| Formula | Space group | Case | Functional | Remark | Result | experiment |
|---|---|---|---|---|---|---|
| Sn2C3Si3 | R3m, no. 160 | - | PET-OMAD-S (machine-learned potential) | - | lowest optical phonon at the zone centre (negative if imaginary) 28.61 cm⁻¹ | - |
| AlTi4N3 | P6_3/mmc, no. 194 | -1.6% biaxial strain in the (0001) plane | GFN1-xTB (tight binding) | - | volume 10.1 Å³/atom | unstrained AlTi4N3 (P63/mmc): volume = 11.33 Å³/atom (diffraction) |
| elemental silver | C2/m, no. 12 | -1.2% biaxial strain in the (001) plane | CHGNet 0.3.0 (machine-learned potential) | doubtful | energy relative to the unstrained cell 0.688 meV/atom; mean in-plane stress, positive in tension -0.596 GPa | - |
| δ-molybdenum mononitride | P6_3mc, no. 186 | +1% biaxial strain in the (0001) plane, other dimensions held | PBE | - | mean distance to the nearest neighbour 2.158 Å; shortest distance from Mo to its first shell of neighbours 2.145 Å; longest distance from Mo to its first shell of neighbours 2.242 Å | - |